{"formula": "Sr8Mg2NiPt", "sg": "Imm2", "xc": "DFT-r2SCAN", "formation energy [eV atom⁻¹]": -0.17}
{"formula": "RuBi2", "sg": "Pnnm", "xc": "DFT-r2SCAN", "formation energy [eV atom⁻¹]": 0.08}
{"formula": "MgTiO3", "sg": "C2/m", "xc": "r²SCAN+U", "volume per atom [Å^3/atom]": 10.8, "observed": "MgTiO3 (R-3): volume = 10.25 Å³/atom (diffraction)"}
{"formula": "Li6MgCl8", "sg": "P-42m", "case": "temperature: 300", "xc": "DFT-r2SCAN", "lattice thermal conductivity along the most conductive direction at 300 K (BTE, r2SCAN) [W/m·K]": 3.46, "r2SCAN-BTE orientationally averaged lattice thermal conductivity at 300 K in the isotopically pure limit [W/m·K]": 3.50, "proportion of heat-carrying phonon scattering due to four-phonon interactions in an r2SCAN BTE calculation at 300 K [%]": 19.0, "cutoff MFP giving half of the total lattice thermal conductivity at 300 K by the BTE with the r2SCAN meta-GGA [nm]": 15.0, "κph,a (300 K, r2SCAN BTE) [W/m·K]": 3.40, "r2SCAN lattice thermal conductivity κL in the b direction at 300 K from the phonon Boltzmann equation [W/m·K]": 3.40}